{"formula": "tetragonal CdHfN2", "sg": "I-42d, #122", "xc": "r2SCAN", "mean electron effective mass [m_e]": 0.47}
{"formula": "rhombohedral ScIn2AlN4", "sg": "R-3m, #166", "case": "+2.4% equibiaxial strain in (0001)", "xc": "HSE06", "theoretical smallest direct gap [eV]": 2.823}
{"formula": "trigonal Ga3P2As", "sg": "P3m1, #156", "case": "-0.75% equibiaxial strain in (0001)", "xc": "PBE0@PBE", "theoretical band gap [eV]": 2.63}
{"formula": "trigonal Pd2AgSn2", "sg": "P-3m1, #164", "xc": "PET-OMat-S (machine-learned potential)", "volume [Å³/atom]": 20.4}
{"formula": "NbMoN", "sg": "P4/nmm", "xc": "r2SCAN", "formation energy [eV/atom]": -0.90}
{"formula": "tetragonal B2NAs", "sg": "P-4m2, #115", "case": "uniaxial strain ε = -0.8% along [001]", "xc": "optPBE-vdW", "energy relative to the unstrained cell [meV/atom]": 0.784, "uniaxial stress, positive in tension [GPa]": -3.074}
{"formula": "tetragonal CuHg2BS4", "sg": "I-4, #82", "xc": "revTPSS", "theoretical band gap [eV]": 0.25}
{"formula": "Sc5SbBi4", "sg": "Immm", "xc": "LDA", "volume [Å³/atom]": 25.0}
{"formula": "hexagonal Mg3ZnO4", "sg": "P-6m2, #187", "case": "at 1.5 GPa", "xc": "LAK", "volume [Å³/atom]": 11.1}
{"formula": "monoclinic ScNbO4 (scandium niobate)", "sg": "C2/m, #12", "xc": "SCAN+rVV10", "theoretical band gap [eV]": 3.81, "experimental value": "ScNbO4 (monoclinic wolframite-type, P2/c): band gap 4.8 eV (powder, UV-vis diffuse reflectance)"}
{"formula": "orthorhombic NbW3", "sg": "Immm, #71", "case": "at 6 GPa", "xc": "SevenNet-0 (machine-learned potential)", "lowest optical phonon at the zone centre (negative if imaginary) [cm⁻¹]": 80.85}
{"formula": "orthorhombic AlBAsSb", "sg": "Pmm2, #25", "xc": "PBEsol", "lowest optical phonon at the zone centre (negative if imaginary) [cm⁻¹]": 66.69}
{"formula": "Ba2HfZrO6", "sg": "Fm-3m", "case": "-3% biaxial strain in the (001) plane", "xc": "MACE-MPA-0+D3(BJ) (machine-learned potential)", "volume [Å³/atom]": 14.3}
{"formula": "LiSr2AgO4", "sg": "P4/mmm", "case": "-3% uniaxial strain along [001]", "xc": "AM05", "volume [Å³/atom]": 13.6}
{"formula": "fluorite-type nickel disilicide", "case": "strained +4.5% in shear between [110] and [001]", "xc": "MACE-MPA-0 (machine-learned potential)", "energy relative to the unstrained cell [meV/atom]": 4.791, "shear stress [GPa]": 2.524}
{"formula": "orthorhombic AgSbSe", "sg": "Pnma, #62", "xc": "PET-MAD-S 1.6 (machine-learned potential)", "remark": "without LO-TO splitting", "highest zone-center phonon frequency [cm-1]": 223}